Computed values

compound; symmetry; system; method; remark; volume [Å3/atom]; expt.
C28Cl14O6; P2_1/c; -; SevenNet-0+D3(BJ) (machine-learned potential); -; 16; -
Au3AgSn3; Cm; +1% biaxial strain in the (100) plane; SevenNet-l3i5 (machine-learned potential); -; 23; -
Ba2HfO4; I4/mmm; -; B3PW91; -; 17; -
strontium molybdate; I4_1/amd; -; hybrid DFT (HSE06); -; 17; SrMoO4 (I41/a): volume 14.55 Å³/atom (diffraction)
GeZrO3; Pm-3m; -; rev-vdW-DF2+U; -; 14; -
Rh5RuAl6; Cmmm; -; hybrid DFT (HSE06); -; 13; -
C4H9NO2Se; P-1; -1% [010] uniaxial strain; rVV10; -; 9; -
Rh3ReAs4; Pm; -; DFT (r2SCAN); -; 16; -
Zr2W2N3; C2/m; +0.8% uniaxial strain along [100]; DFT (r2SCAN); -; 12; -
La3YLu2O9; P3m1; +0.5% [0001] uniaxial strain; DFT (r2SCAN); -; 15; -
Zr5NiZn4; P4/mmm; -; DFT (r2SCAN); -; 18; -
In2Al2STe3; P3m1; -1% biaxial strain in the (0001) plane; rev-vdW-DF2; -; 31; -
Y3SnN; Pm-3m; -; DFT (r2SCAN); doubtful: two programs disagree under PBEsol; 22; -
Nb2Ni; P4/nmm; -; r2SCAN+rVV10; -; 15; -
Ba3SrTaNbO9; P3m1; +2% biaxial strain in the (0001) plane; DFT (r2SCAN); -; 16; -
Co2AuCu2In; P3m1; -; DFT-PBEsol; -; 13; -
TaTiCo6; Pmm2; +1% equibiaxial strain in (001); EAM (force field); -; 13; -
SrLaScO4; I4mm; -; DFT (r2SCAN); -; 15; -
CuMoSe4; P-1; -; BEEF-vdW; -; 22; -
Hf3CoNi2Si3; P3m1; -; DFT (r2SCAN); -; 16; -
Si3Ge5; R3m; -; Tersoff (force field); -; 22; -
Ag4Au5Zn; P2/m; -0.5% [100] uniaxial strain; DFT-PBEsol; -; 16; -
Zr3HfSe2Te6; P2/m; -; rev-vdW-DF2; -; 29; -
SiTe2; Pa-3; -; DFT-PBEsol; -; 25; -
Mn2FePtPd2; P4mm; -; DFT (r2SCAN); not the ground state; 15; -
AgAuB2O4; C2; -; HSE06+D3; -; 13; -
K4Mg2SnSi; Amm2; -; PET-OMat-S (machine-learned potential); -; 37; -
Ta7W; C2/m; -; DFT (r2SCAN); -; 18; -
Cu2SnGeO6; Pmm2; -; rev-vdW-DF2; -; 12; -
La3AsOS2; C2/m; -; MACE-MPA-0 (machine-learned potential); -; 25; -
PbHg2ZnTe4; P-4m2; -; DFT (r2SCAN); -; 36; -
TaWCoAl6; P2; -; DFT-PBEsol; -; 15; -